Computed values

Formula, Symmetry, Case, Method, Remark, Calculated energy gap [eV], measured
MoSeTe, -, two-dimensional structure, LDA, -, 1.33, -
CdMnO2, P3m1, -, optB88-vdW, not the ground state, 0.00, -
Zr2Ta2C2PN, P4/mmm, 2 + 2 superlattice, LAK, -, 0.00, -
GeBrI, -, "two-dimensional structure, bilayer, one layer rotated by 180°, I directly above Ge", HSE06, -, 2.70, -
SnGeSTe, P4mm, -, LDA, doubtful: the gap is so narrow that the bands may be crossed or inverted, 0.10, -
InGaSeTe, -, "sheet, two layers, turned 180°, Se over Te", rev-vdW-DF2, doubtful: the gap is so narrow that the bands may be crossed or inverted, 0.05, -
CdBr2 (cadmium bromide), -, two-dimensional structure, HSE06, -, 4.52, -
ordered Cd0.5Zn0.5Te, P3m1, -, HSEsol, -, 1.56, -
Sr2TaSnO6, P4/mmm, -, r2SCAN, -, 0.00, -
Sn2SiGeC4, P-4m2, 2 + 2 superlattice, HSE06@PBE, -, 1.97, -
ScSbSe2Te, -, "two-dimensional structure, bilayer, 0° twist, Te atop Se", HSE06, doubtful: the gap is so narrow that the bands may be crossed or inverted, 0.06, -
SnS2, -, "sheet, two layers, parallel, S over Sn", HSE06+D3(BJ), -, 2.19, -
Co2NiPtGe2Si2, Pmm2, "m/n superlattice, m = 1, n = 1", PBEsol, -, 0.00, -
MnS2 (manganese disulfide), -, "two-dimensional structure, bilayer, 0° twist, S atop Mn", PBE+D3(BJ), -, 0.00, -
ZrSSe, P3m1, -, GW (G0W0 from PBE), -, 1.02, "ZrSSe (alloy, P-3m1): band gap 1.32 eV (optical absorption)"
HfTiNb2N4, P2/m, -, LAK, -, 0.00, -